According to B3LYP, Ge$_3$Si$_4$Sn (space group Pmm2) has a calculated direct band gap of 1.759 eV. At the r2SCAN level, double perovskite GeLa$_2$MgO$_6$ shows a m$_e$* of 1.78 m_e. At the rVV10 level, C$_3$H$_3$BrO$_2$ (space group Cmc2$_1$) (pressurized to 2 GPa) shows a hole effective mass m$_h$* harmonically averaged over directions of 3.509 m_e and a median optical excitation energy of 7.597 eV. At the PBEsol+DMFT level, C$_2$GeMn$_6$Si (space group I$\bar{4}$2m) ((001) plane strained biaxially by +1%) shows a largest local d moment surviving at long times in the paramagnet of 2.094 μ_B, a highest instantaneous on-site magnetic moment of the d electrons of 2.740 μ_B and a quasiparticle mass enhancement of 4.015. According to r2SCAN, B$_6$Y (space group Pm$\bar{3}$m) has an average DOS within approximately ±0.2 eV of the Fermi level of 0.118 states/eV per atom. According to HSE06+D3, NO$_2$ (space group P$\bar{1}$) has an atomic volume of 13.5 Å3/atom. In experiments on NO2 (P21/c), the volume is 13.54 Å³/atom (228 K, diffraction). At the PBEsol level, Co2Sn3 (space group P-4c2) (remark: doubtful) shows a degree of spin polarisation around E$_F$ of -11.36 % and a largest on-site spin moment of 0.500 μ_B. According to MACE-MPA-0+D3(BJ) (machine-learned potential), beta-O has an atomic volume of 20.2 Å3/atom. At the PBEsol level, La2CoAlO6 (space group R-3) shows a lowest ω$_{opt}$(Γ) (< 0 if imaginary) of 55.05 cm⁻¹. At the PET-MAD-S 1.6 (machine-learned potential) level, CdHgSTe (space group P3m1) ((11$\bar{2}$0) plane strained biaxially by +1.5%) (remark: without LO-TO splitting) shows a maximum zone-center phonon frequency (no LO-TO splitting) of 231 cm⁻¹. At the r2SCAN-L level, RhN2 (space group Pnnm) (+1.6% uniaxial strain along [010]) shows an average DOS within approximately ±0.2 eV of the Fermi level of 0.543 states/eV per atom. According to HSE06, CoPd$_2$Pt (space group I$\bar{4}$m2) (remark: doubtful: the run may have ended in a false, metastable or unconverged electronic or spin state) has an average DOS within approximately ±0.2 eV of the Fermi level of 0.667 states/eV per atom and a degree of spin polarisation around E$_F$ of -48.45 %. According to MACE-MPA-0+D3(BJ) (machine-learned potential), Cs3Au2I (space group P4/mmm) has a c$_{44}$ of 8.24 GPa, a ν$_{VRH}$ of 0.269, a longitudinal sound speed in the polycrystalline material of 1.992 km/s, an isotropic aggregate V$_S$ of 1.121 km/s and a θ$_D$ from elastic constants of 108.1 K. According to r2SCAN, C$_2$NbTa (space group P2/m) (ordered, space group P2/m) has a formation enthalpy of -0.72 eV atom⁻¹. At the r2SCAN-L level, C$_2$HfZr$_2$ (space group P3m1) (remark: doubtful: it includes the strain energy of another functional's geometry) shows a formation enthalpy of -0.82 eV atom⁻¹. At the r2SCAN level, beta-BMn (under uniaxial strain of -1.5% in the [010] direction) shows a magnetic moment of 1.02 μB/atom. Experiment gives unstrained BMn (Pnma) a saturation moment per atom of 0.96 μB.